Simulation summary

When cesium fluorosilicate (Cs2SiF6) (Fm-3m) (uniaxial strain ∥ [111]: +1%) is calculated with PBEsol, the lattice parameter a is 8.862 Å, the density is 3.893 g/cm^3, the mean distance to the closest neighbouring atom is 2.031 Å, the shortest F nearest-neighbour distance is 1.708 Å, the maximum first-shell F–neighbour separation r_max is 1.708 Å and the mean ε_trans is -0.318 %. Measurements on unstrained Cs2SiF6 (Fm-3m) find a = 8.895 Å (powder, Debye-Scherrer X-ray diffraction).